We ran HSE06@PBE on the neutral point defect O(i) in ordered In0.5Ga0.5N [P3m1, #156] (supercell size: 36 atoms) and found that its calculated max. energy gap near EF is 1.570 eV and its calculated highest occupied to lowest unoccupied eigenvalue gap is 1.570 eV. As measured, In0.5Ga0.5N (alloy, wurtzite, P63mc) has a band gap of 1.75 eV (film, 295 K, optical absorption).

We ran PBEsol+D3(BJ) on the point defect La(Ca) in CaIn2O4 [I41/amd, #141] (1/4 substitution) and found that its calculated max. energy gap near EF is 1.926 eV and its calculated highest occupied to lowest unoccupied eigenvalue gap is 0.000 eV. When undoped CaIn2O4 (orthorhombic, Pnma) is measured, the band gap is 3.88 eV (powder, diffuse reflectance).

We ran DFT-HSE06 on the neutral point defect C(Al) in T2-MgAl2C2 (supercell size: 30 atoms) and found that its calculated max. energy gap near EF is 1.456 eV and its calculated highest occupied to lowest unoccupied eigenvalue gap is 0.000 eV.

We ran PBE0 on Ti substituting for Sc in ScTaO4 [C2/c] (1 in 4) (remark: doubtful) and found that its calculated max. energy gap near EF is 3.492 eV.